Computed values

Compound & Space group & System & Method & Remark & Result & experiment \\
\hline
stannite Cu$_{2}$GeHgS$_{4}$ & I$\bar{4}$2m & +2.25% uniaxial strain along [110], other dimensions held & DFT (r2SCAN) & - & calculated E$_{gap}$ 0.22 eV & unstrained Cu2GeHgS4 (high-temperature orthorhombic, Pmn21): band gap = 1.6 eV \\
Ni$_{2}$PdSn & F$\bar{4}$3m & - & DFT (PBE) & - & density ρ 9.869 g cm⁻³; mean nearest-neighbour distance 2.655 Å; unit cell dimension a 6.132 Å; ⟨d$_{NN}$⟩ (Pd site, 8-fold coordination) 2.655 Å & - \\
WMoSe4 & P-6m2 & - & PET-OMAD-S+D3(BJ) (machine-learned potential) & - & minimum optical phonon frequency ω$_{min}$ at the Γ point (imaginary modes negative) 31.77 1/cm & - \\
cubic potassium hexachlorostannate & Fm$\bar{3}$m & +2.25% biaxial strain in the (001) plane, other dimensions held & PET-MAD-S 1.6 (machine-learned potential) & without LO-TO splitting & highest optical phonon frequency at Γ 308 1/cm & unstrained K2SnCl6 (Fm-3m): highest zone-centre phonon = 322 cm⁻¹ (powder, Raman spectroscopy) \\
MgZnSn4O10 & Amm2 & +2% biaxial strain in the (001) plane, other dimensions held & DFT (r2SCAN) & doubtful & directionally averaged hole effective mass (harmonic mean) 1.658 m_0 & - \\
beta-brass (CuZn) & - & - & DFT-LDA & - & mean atomic volume 11.8 A^3/atom & volume = 12.77 Å³/atom (diffraction) \\
CuH$_{2}$HgO$_{2}$ & P$\bar{4}$m2 & - & MS2 & - & electronic DOS in a window of about ±0.2 eV centered on the Fermi energy 0.173 states/eV per atom & - \\
MoN$_{2}$Zr & P3m1 & - & DFT (r2SCAN) & - & mean atomic volume 11.1 A^3/atom & - \\
O$_{4}$SiSn & Cmmm & - & HSE03 & - & calculated minimum vertical band gap 3.730 eV & - \\
GaN$_{8}$Y$_{7}$ & P$\bar{6}$m2 & - & hybrid DFT (HSE06) & - & calculated minimum vertical band gap 2.074 eV & - \\
BiCu$_{6}$Zn & Pmm2 & -1% biaxial strain in the (010) plane & DFT (PBE) & - & electronic DOS in a window of about ±0.2 eV centered on the Fermi energy 0.303 states/eV per atom; strain energy per atom 0.584 meV/atom; ⟨σ$_{∥}$⟩ (tension positive) -0.611 GPa & - \\
LaLuO3 & P3m1 & +2.4% biaxial strain in the (0001) plane & PBE+D3(BJ) & - & calculated minimum vertical band gap 4.446 eV & unstrained LaLuO3 (perovskite, Pnma): optical gap = 5.6 eV \\
Se$_{8}$SnTa$_{3}$ & - & sheet, on the lattice of Ti3SnSe8 & DFT (PBEsol) & - & work function φ 4.83 eV & - \\
Mg$_{3}$O$_{8}$Zn$_{5}$ & Cm & -1% uniaxial strain along [100] & WC & - & calculated minimum vertical band gap 1.444 eV & - \\
SSeTi & - & sheet & DFT (PBEsol) & doubtful & work function φ 5.44 eV & - \\
O$_{8}$SiSn$_{3}$ & Cmmm & +1% biaxial strain in the (100) plane & PBE0@PBE & - & calculated E$_{gap}$ 3.39 eV & - \\